Computed values

Task: estimate the DFT (PBEsol) result for ordered Sn0.25Ge0.75S [#6].
Answer: a-axis lattice constant 3.903 angstrom, cell length b 7.699 angstrom, lattice constant c 5.509 angstrom, density 4.665 g/cm3, average nearest-neighbor distance 2.555 angstrom and conventional-cell β 91.60 deg

Q: What does DFT (PBEsol) give for PbMgSeTe [#160]?
A: The harmonic average of the effective mass of holes over crystal directions is 0.371 m₀.

In experiments on ZrGeO4 (I41/a), the highest zone-centre phonon is 802 cm⁻¹ (powder, Raman spectroscopy).
Q: What does MACE-MPA-0 (machine-learned potential) give for zirconium orthogermanate [#65] (remark: without LO-TO splitting)?
A: The highest phonon wavenumber at q = 0 (without LO–TO splitting) is 742 1/cm.

Task: estimate the SevenNet-l3i5 (machine-learned potential) result for HfSn3O8 [#10].
Answer: ΔH_f -2.1 eV/atom

Task: estimate the DFT (PBEsol) result for Li2NbBiO6 [#146] ((0001) plane strained biaxially by +2.4%).
Answer: strain energy per atom 6.968 meV/atom and half-trace of the in-plane stress tensor (compression negative) 4.208 GPa

In the lab, SiC (F-43m) shows a shear modulus of 168 GPa (β, single crystal, unrelaxed, resolved on {111}<110> slip system, from measured elastic constants), a Young's modulus of 450 GPa (polycrystal, CVD, average of commercial grades), a C11 of 390 GPa (cubic), a C12 of 142 GPa (zinc blende (3C, beta), quoted earlier experiment) and a C44 of 256 GPa (zinc blende (3C, beta), quoted earlier experiment).
Q: What does DFT (PBE) give for zinc-blende carborundum?
A: The Hill-averaged shear modulus G_H is 184.9 GPa, the polycrystalline Young's modulus (Hill) is 430.5 GPa, the elastic modulus C11 is 383.0 GPa, the elastic modulus C12 is 128.9 GPa and the elastic modulus C44 is 237.8 GPa.

Experiment gives BiSeI (Pnma) a = 8.697, b = 4.221, c = 10.574 Å (293 K, diffraction, on the paper's own axes). Experiment gives unstrained BiSeI (Pnma) a density of 7.16 g/cm³ (298 K, X-ray).
Task: estimate the PBE+D3(BJ) result for bismuth selenide iodide [#62] (+0.8% axial strain in the [010] direction).
Answer: a-axis lattice constant 8.651 angstrom, cell length b 4.242 angstrom, lattice constant c 10.46 angstrom, density 7.178 g/cm3, average nearest-neighbor distance 2.916 angstrom and shortest bond length from Bi to its first coordination sphere 2.751 angstrom

Experimentally, unstrained ZrO2 (tetragonal, P42/nmc) has a highest zone-centre phonon of 648 cm⁻¹ (powder, Raman spectroscopy).
Task: estimate the DFT (PBE) result for zirconium oxide [#137] ((001) plane strained biaxially by -2%) (remark: without LO-TO splitting).
Answer: highest phonon wavenumber at q = 0 (without LO–TO splitting) 663 1/cm

Experiment gives TiB2 (P6/mmm) a formation enthalpy of -315.9 kJ/mol (hexagonal, 298 K).
Q: What does PET-OMAD-S (machine-learned potential) give for hexagonal titanium diboride?
A: The ΔH_f is -1.1 eV/atom.

Task: estimate the PET-OMat-S (machine-learned potential) result for a freestanding sheet of tin(II) sulfide (remark: without LO-TO splitting).
Answer: highest phonon wavenumber at q = 0 (without LO–TO splitting) 293 1/cm

Task: estimate the DFT (PBEsol) result for Pb2SnTiO6 [#160] ((0001)-plane biaxial strain: +2%, cell clamped out of plane).
Answer: theoretical min. direct gap 2.360 eV

Q: What does DFT (PBE) give for ZrTiSiGe [Pmm2] (remark: doubtful: it includes the strain energy of another functional's geometry)?
A: The ΔH_f is -0.5 eV/atom.

Q: What does PET-OMat-S (machine-learned potential) give for ordered Sn0.25Si0.75C [#156]?
A: The ΔH_f is 0.1 eV/atom.

Task: estimate the DFT (PBEsol) result for LaYCr2O6 [#146].
Answer: theoretical energy gap 1.3 eV

Task: estimate the DFT (PBEsol) result for silicon dioxide [#56] ((100)-plane biaxial strain: +3%, cell clamped out of plane).
Answer: harmonic average of the effective mass of holes over crystal directions 2.676 m₀, strain energy per atom 19.73 meV/atom and half-trace of the in-plane stress tensor (compression negative) 7.550 GPa

Task: estimate the rev-vdW-DF2 result for Ge2Ga2O5 [#164].
Answer: average volume per atom 12 Å³ per atom

Task: estimate the HSE06@PBE result for ordered Cd0.25Zn0.75Te [#8] (pressure: 12 GPa).
Answer: theoretical energy gap 1.5 eV

Q: What does DFT (PBEsol) give for Fe2Co3Ga [P4/mmm] (+3% biaxial strain in the (100) plane)?
A: The theoretical energy gap is 0.0 eV.

Q: What does MACE-MPA-0 (machine-learned potential) give for Rb2TeCl3Br3 [#160] (+4.5% axial strain in the [11-20] direction)?
A: The strain energy per atom is 1.885 meV/atom and the uniaxial stress (tension positive) is 0.370 GPa.

Q: What does DFT (r2SCAN) give for cubic molybdic oxide?
A: The bulk modulus K is 231 GPa.

Task: estimate the GW (G₀W₀@PBE) result for cubic Li3Bi [Fm-3m] (-0.75% uniaxial strain along [111]).
Answer: theoretical min. direct gap 1.893 eV

Q: What does HSE06@PBE give for a freestanding sheet of ordered WSe0.5Te1.5 (uniaxial strain of +3% in the sheet plane, transverse to the shortest primitive vector) (remark: doubtful)?
A: The electron affinity (EA) is 3.3 eV.

Task: estimate the PET-MAD-S 1.6 (machine-learned potential) result for GaBP2 [#156] (remark: without LO-TO splitting).
Answer: highest phonon wavenumber at q = 0 (without LO–TO splitting) 714 1/cm

Task: estimate the DFT (PBEsol) result for ordered In0.5Al0.5Sb [#115] ((001) plane strained biaxially by +0.5%).
Answer: theoretical min. direct gap 0.465 eV